HSE06@PBE gives MgLaLuSe4 (I4mm) a calculated min. direct gap of 2.415 eV. DFT-PBE predicts that hexagonal CdTe (P6₃mc) (uniaxially strained by +1.5% along [11̄00]) has a calculated min. direct gap of 0.770 eV. In the lab, CdTe (P63mc) shows a band gap of 1.47 eV (film, UV-Vis absorption). HSE06@PBE predicts that Ga₆AlAs₆Sb (Cm) has a calculated min. direct gap of 1.001 eV. HSE06@PBE gives InGaN2 (P-4m2) a calculated min. direct gap of 1.150 eV. When In0.5Ga0.5N (alloy, wurtzite, P63mc) is measured, the band gap is 1.75 eV (film, 295 K, optical absorption). GLLB-SC gives Li₂TaNbO₆ (lithium tantalum niobium oxide) (R3) ((0001)-plane biaxial strain: -1%) a calculated min. direct gap of 6.070 eV. HSE06@PBE gives MgZnGe₂O₆ (R3) ((0001)-plane biaxial strain: +1.5%) a calculated min. direct gap of 4.691 eV. revTPSS gives ordered RuGe₀.₂₅Si₀.₇₅ (R3) (cell parameters taken from Co₄GeSi₃) a calculated min. direct gap of 0.265 eV. GW (G0W0 from PBE) predicts that FeSi-type RuSi (remark: doubtful: the step to a band edge, which was taken from another method's bands, may not hold here) has a calculated min. direct gap of 0.421 eV. Experimentally, it has a band gap of 0.31 eV (activated resistivity). WC predicts that Al₄PAs₂Sb (Pm) (-2.25% (010) biaxial strain, out-of-plane dimension fixed) has a calculated min. direct gap of 0.779 eV. HSEsol gives Hf3TiO8 (P4/mmm) (on the lattice of Hf3ZrO8) a calculated min. direct gap of 2.803 eV. DFT-PBEsol gives Mg₂PI (R3m) a calculated min. direct gap of 1.055 eV. r2SCANh predicts that layered LiCoO₂ (R3̄m) (+4.5% strain along [0001], no Poisson relaxation) has a calculated min. direct gap of 3.294 eV. DFT-PBE gives cotunnite-type BaH₂ a calculated min. direct gap of 3.394 eV. DFT-HSE06 predicts that cubic CsSnI3 (Pm-3m) has a calculated min. direct gap of 0.337 eV. DFT-r2SCAN predicts that MoN₂ (molybdenum nitride) (P6₃/mmc) has a calculated min. direct gap of 1.320 eV. rSCAN predicts that a two-dimensional structure of PbZrBr₆ (lead zirconium bromide) (+1.5% equibiaxial in-plane strain) has a calculated min. direct gap of 3.086 eV. DFT-PBEsol predicts that Cu₆TaNbS₈ (copper tantalum niobium sulfide) (P4̄2m) has a calculated min. direct gap of 1.923 eV. AM05 predicts that ZnSiO₃ (C2/m) has a calculated min. direct gap of 2.927 eV. HSE06@PBE predicts that Mo2SSeTe2 (P3m1) (+1.5% biaxial strain in the (0001) plane) (remark: doubtful: the step to a band edge, which was taken from another method's bands, may not hold here) has a calculated min. direct gap of 0.811 eV. DFT-PBEsol predicts that Rb₄Pd₃Ni₃S₈ (rubidium palladium nickel sulfide) (C2) has a calculated min. direct gap of 0.859 eV. GW (G0W0 from PBE) predicts that sellaite (MgF₂) has a calculated min. direct gap of 11.05 eV. Experiment gives it a band gap of 12.4 eV (reflectance). DFT-r2SCAN gives PbHgTe₂ (lead mercury telluride) (P3m1) a calculated min. direct gap of 0.701 eV. GW (G0W0 from PBE) predicts that polar orthorhombic ZrO₂ has a calculated min. direct gap of 5.501 eV. As measured, ZrO2 (monoclinic, P21/c) has a smallest direct gap of 5.3 eV (electron energy loss spectroscopy). GW (G0W0 from PBE) predicts that ordered Sn₀.₁₂₅Si₀.₈₇₅ (Pmm2) (at 2 GPa) (remark: doubtful: the step to a band edge, which was taken from another method's bands, may not hold here) has a calculated min. direct gap of 0.788 eV. DFT-PBEsol gives SnGeSi2O8 (C2) (+3.6% biaxial strain in the (001) plane) a calculated min. direct gap of 3.385 eV. HSE06@PBE gives WMoO6 (P4cc) (-2.4% biaxial strain in the (001) plane, other dimensions held) a calculated min. direct gap of 2.615 eV. PBEsol0 predicts that ordered PbSe₀.₂₅Te₀.₇₅ (R3̄m) has a calculated min. direct gap of 1.399 eV. GW (G0W0 from PBE) predicts that InAl₄GaN₆ (indium aluminum gallium nitride) (P3m1) has a calculated min. direct gap of 2.761 eV. PBE0 predicts that ordered MoS₀.₂₅Se₁.₇₅ (Pm) has a calculated min. direct gap of 2.369 eV. RPBE predicts that Ba₂OI₂ (Cmmm) has a calculated min. direct gap of 2.933 eV. DFT-r2SCAN gives Sc3AlO6 (R3) a calculated min. direct gap of 4.974 eV. HSE06@PBE predicts that MgCd₂Zn₃O₆ (magnesium cadmium zinc oxide) (C222) ((010)-plane biaxial strain: +1%) has a calculated min. direct gap of 2.032 eV.